Calculated properties

crystal & symmetry & system & method & calculated E_g [eV] & lab value \\
\hline
Ni2SiTa3 & Fd-3m, No. 227 & under an applied pressure of 10 GPa & DFT (PBE) & 0.00 & - \\
LiPZn & F-43m, No. 216 & -1% equibiaxial strain in (001) & HSE06@PBE & 1.91 & unstrained LiPZn (half-Heusler, F-43m): band gap = 2.04 eV \\
MgP2S6Zr & - & 2D slab, lattice parameters set to MgP2TiS6 values & HSEsol & 0.00 & - \\
LaYAl2O6 & I-42m & - & HSE06@PBE & 5.47 & - \\
MoSSe & - & 2D slab, in-plane ε_xx = ε_yy = +2% & HSE06 hybrid DFT & 1.63 & - \\
Li2TaNbO6 & R3 & R3 order with 40% unlike pairs & DFT (PBEsol) & 2.42 & - \\
BiGeSbTe4 & I-4m2, No. 119 & - & DFT-LDA & 0.00 & BiGeSbTe4 (trigonal, R-3m): band gap = 0.2 eV \\
zinc-blende GaP & F-43m & -1% biaxial strain in the (001) plane & r2SCAN+D4 & 1.73 & unstrained GaP (sphalerite, F-43m): band gap = 2.24 eV (298 K) \\
MgS4Zn3 & Pm, No. 6 & - & HSE06@PBE & 3.53 & Zn0.75Mg0.25S (alloy, P63mc): band gap = 3.95 eV (film, 300 K, optical transmission) \\
Al2AsSb & F-43m, No. 216 & -1% equibiaxial strain in (001) & HSE06@PBE & 1.14 & - \\
NbO8TaY2 & Immm, No. 71 & - & DFT (PBE) & 2.31 & - \\
C2HfSi & P3m1, No. 156 & - & HSE06@PBE & 1.34 & - \\
S2Zr & I-42d, No. 122 & - & HSE06 hybrid DFT & 2.84 & S2Zr (P-3m1): band gap = 1.82 eV \\
AlAs2B4N3 & Cm, No. 8 & lattice parameters set to AlB4N3P2 values & rev-vdW-DF2 & 0.38 & - \\
Ga3N6Sc2Y & Cm, No. 8 & - & r2SCAN meta-GGA & 1.44 & - \\
C2N4OY2 & C2/c, No. 15 & - & mBJ & 4.43 & - \\
Mo2SSe2Te & P3m1 & - & HSE06 hybrid DFT & 1.01 & - \\
Ga4PAsSb2 & Cm & -1.6% biaxial strain in the (001) plane & DFT (PBEsol) & 0.21 & - \\
AsBInN & R3m, No. 160 & lattice parameters set to InBNP values & DFT-LDA & 0.00 & - \\
Cl6CsKSn & F-43m, No. 216 & - & MS2 & 3.24 & - \\
AlB3N4 & C2/m & +1% biaxial strain in the (001) plane & PBE0@PBE & 4.75 & - \\
CuSn4As3 & P-6m2 & - & PBE+D3 & 0.00 & - \\
Al3In2N7Sc2 & Cm, No. 8 & - & WC & 2.30 & - \\
ClOSc & P4/nmm, No. 129 & - & HSE06 hybrid DFT & 5.79 & - \\
Fe3Ni & Fm-3m, No. 225 & under an applied pressure of 6 GPa & r2SCAN meta-GGA & 0.00 & - \\
CSi6Sn & R3m, No. 160 & - & DFT-LDA & 0.00 & - \\
FeNaO6Y2 & R-3, No. 148 & uniaxial [0001] strain of -1.5% & HSE06 hybrid DFT & 2.76 & - \\
Al2CdGa2MgO8 & Imm2, No. 44 & uniaxial [100] strain of +1% & MS2 & 3.01 & - \\
BaHf2O5 & C2/m & - & DFT (PBE) & 3.53 & - \\
MoO6W & P4/mmm, No. 123 & under an applied pressure of 10 GPa & DFT (PBEsol) & 0.00 & - \\
GaSb2Y & P3m1, No. 156 & - & GW (G0W0@PBE) & 0.49 & - \\
Al2Ga3InN6 & R3, No. 146 & +3% (0001) biaxial strain, out-of-plane dimension fixed & HSE06@PBE & 2.71 & - \\